## Cs2GeP2 (space group Ibam)
PBEsol+D3 results
CBM effective mass: 0.79 mₑ

## 1T-HfSe2
r2SCAN+D3(BJ) results
ρ: 7.424 g/cm³
mean nearest-neighbour (NN) spacing: 2.662 Å
lattice parameter a: 3.744 Å
lattice parameter c: 6.199 Å
average nearest-neighbor distance around Se (CN = 3): 2.662 Å
measured: density 7.46 g/cm³, a = 3.733, c = 6.146 Å (C6)

## CuAuIn2 (space group P4/mmm), at 10 GPa
r²SCAN results
density of states within about 0.2 eV of the Fermi energy: 0.264 states/eV per atom

## TaPt (space group P4/nmm)
GGA-PBEsol results
incompressibility: 255 GPa

## WNb (space group Fd-3m)
r2SCAN+rVV10 results
average volume per atom: 16.7 A^3/atom

## Ba2SrAs2 (space group P-3m1), (0001)-plane biaxial strain: -1.5%
r²SCAN results
average volume per atom: 36.3 A^3/atom

## MoTiSiC3 (space group P3m1)
GGA-PBEsol results
formation energy per atom: 0.14 eV atom⁻¹

## Ag2Ga2S3Te (space group C2), +1.5% biaxial strain in the (010) plane
HSE results
lowest q = 0 optical phonon frequency ν_opt (minus sign if imaginary): 34.93 1/cm

## HfCl4 (space group I-42m), with the lattice vectors of TiCl4
GLLB-SC results
calculated E_g: 7.65 eV

## HfTiGe (space group Ima2)
GGA-PBEsol results
formation energy per atom: -0.65 eV atom⁻¹

## Ti2WSi2 (space group P4/mbm)
revTPSS results
average volume per atom: 14.4 A^3/atom

## YZrCu2Sn2 (space group P-6m2)
PET-MAD-S 1.6 (machine-learned potential) results
average volume per atom: 20.4 A^3/atom

## Ga6AlN7 (space group R3m)
GGA-PBEsol results
formation energy per atom: -0.70 eV atom⁻¹

## alpha-MoTe2, +4.5% shear deformation between [1-100] and [0001]
HSE results
calculated E_g: 1.16 eV
measured: unstrained MoTe2 (2H hexagonal, P63/mmc): band gap 0.83 eV

## Ba2Y2LiAg3 (space group I4mm), uniaxially strained by -0.5% along [001]
r²SCAN results
lattice parameter a: 5.426 Å
lattice parameter c: 15.71 Å
ρ: 5.623 g/cm³
mean nearest-neighbour (NN) spacing: 3.183 Å
shortest Ag–neighbor distance in the first coordination shell: 3.045 Å
distance from silver to the furthest atom in its first coordination sphere: 3.840 Å

## CdHgBi2As2 (space group Pm)
rev-vdW-DF2 results
density of states within about 0.4 eV of the Fermi energy: 0.353 states/eV per atom

## W2Mo (space group Cmmm)
r²SCAN results
density of states within about 0.2 eV of the Fermi energy: 0.449 states/eV per atom
unscreened plasma energy averaged over polarisation directions: 7.176 eV
ρ_0λ averaged over transport directions: 8.421 10⁻¹⁶ Ω m²

## MgLaAl2 (space group P4/mmm)
SCAN results
remark: doubtful
⟨v_F⟩: 5.794 10⁵ m/s

## CsMg4PAs2 (space group P4/mmm), at 1.5 GPa
HISS results
average volume per atom: 25.1 A^3/atom

## Sc2AsTe (space group P63/mmc), (0001)-plane biaxial strain: -1%
r²SCAN results
lattice parameter a: 3.937 Å
lattice parameter c: 13.45 Å
ρ: 5.380 g/cm³
mean nearest-neighbour (NN) spacing: 2.763 Å
shortest Te–neighbor distance in the first coordination shell: 2.974 Å
distance from tellurium to the furthest atom in its first coordination sphere: 2.974 Å

## BaYAgTe3 (space group Cmcm)
GGA-PBEsol results
incompressibility: 40 GPa

## BAl3P2As2 (space group Pmm2)
LDA results
CBM effective mass: 0.36 mₑ

## V4InC2Sb (space group P-6m2)
r2SCAN+SOC results
formation energy per atom: -0.41 eV atom⁻¹

## RuAl2 (space group I4/mmm), +1.5% uniaxial strain along [001]
GGA-PBEsol results
energy difference ΔE with respect to the unstrained lattice: 2.029 meV per atom
σ (uniaxial, tension positive): 3.105 GPa

## GaB2As3 (space group Imm2)
GGA-PBEsol results
remark: without LO-TO splitting
highest optical phonon frequency at Γ: 643 1/cm

## H2InBr5 (space group P1)
PET-OMat-S+D3(BJ) (machine-learned potential) results
average volume per atom: 28.8 A^3/atom

## AgAu2 (space group C2/m)
r²SCAN results
average volume per atom: 17.4 A^3/atom

## Zr3Ti3Ge2Sb (space group P-62m)
GGA-PBEsol results
density of states within about 0.2 eV of the Fermi energy: 0.443 states/eV per atom
isotropic shear modulus μ (Hill approximation): 72.49 GPa
E_VRH: 184.8 GPa
c11: 235.2 GPa
c12: 82.54 GPa
c13: 103.7 GPa

## PbCdSn2Te4 (space group P2/m), -0.8% uniaxial strain along [001]
GGA-PBEsol results
lowest q = 0 optical phonon frequency ν_opt (minus sign if imaginary): 26.12 1/cm

## MoCo (space group Pmma)
r²SCAN results
density of states within about 0.4 eV of the Fermi energy: 0.920 states/eV per atom

## Ga3Al2AsSb4 (space group Imm2), uniaxially strained by +0.75% along [010]
PET-OMat-S (machine-learned potential) results
lowest q = 0 optical phonon frequency ν_opt (minus sign if imaginary): 45.21 1/cm

## ScAgSe2 (space group P3m1)
B3PW91 results
calculated E_g^dir: 2.777 eV